Simulation summary

crystal	symmetry	system	functional	remark	result	measured
barium vanadium fluoride (BaV2F6)	No. 162	-	HSE06 hybrid DFT	not the ground state	maximum local spin moment 2.457 μB	-
dinickel orthosilicate	No. 227	(111) biaxial strain, ε = +3%	HSE06 hybrid DFT	-	maximum local spin moment 1.749 μB; E_strained − E_unstrained 19.73 meV per atom; mean in-plane stress σ∥ (positive = tensile) 10.98 GPa	unstrained Ni2SiO4 (Pnma): ordered moment 2.08 μB (for Ni, 2 K, neutron powder diffraction)
GdOBr	P4/nmm	-	TASK	-	maximum local spin moment 6.754 μB	-
HfVPtS6	P3m1	-	HSE06 hybrid DFT	-	maximum local spin moment 1.186 μB	-
palladium nickel bromide (PdNiBr6)	No. 148	-	revTPSS	not the ground state	maximum local spin moment 1.253 μB	-
ilmenite cobalt titanium trioxide	-	-	r2SCAN meta-GGA	-	maximum local spin moment 2.604 μB	ordered moment 3.08 μB (ilmenite, for Co, 1.5 K, neutron powder diffraction)
PbRuTeO6	P312	at 10 GPa	DFT (PBEsol)	-	maximum local spin moment 0.958 μB	-
V2ZrS5Te	P3m1	-	HISS	-	maximum local spin moment 1.426 μB	-
magnesium vanadium oxide (Mg3VO4)	No. 13	(100) biaxial strain, ε = -3.6%	r²SCAN+rVV10	-	maximum local spin moment 2.192 μB; E_strained − E_unstrained 30.85 meV per atom; mean in-plane stress σ∥ (positive = tensile) -15.47 GPa	-
cesium palladium cobalt sulfide (Cs2Pd2CoS4)	No. 69	-	HSE06 hybrid DFT	-	maximum local spin moment 1.092 μB	-
cesium lithium manganese telluride (CsLiMnTe2)	No. 119	(001) biaxial strain, ε = -1.6%	DFT (PBEsol)	not the ground state	maximum local spin moment 4.322 μB; E_strained − E_unstrained 2.148 meV per atom; mean in-plane stress σ∥ (positive = tensile) -0.706 GPa	-
calcium vanadium oxide (Ca5VO6)	No. 12	-	r2SCAN meta-GGA	not the ground state	maximum local spin moment 2.409 μB	-
LiFeSn2O6	R3	-	OFR2	not the ground state	maximum local spin moment 4.009 μB	-
nickel(II) metaphosphate	No. 12	at the lattice parameters of NiV2O6	PBEsol+U	-	maximum local spin moment 1.835 μB	-
CuNiGe3O8	No. 8	biaxially strained by -2.25% in the (100) plane, cell otherwise fixed	vdW-DF-C09	-	maximum local spin moment 1.530 μB	-
lithium ruthenium fluoride (LiRuF6)	No. 148	-	r²SCAN+SOC	-	maximum local spin moment 2.166 μB; largest single-atom μ_orb (magnitude) 0.033 μB	-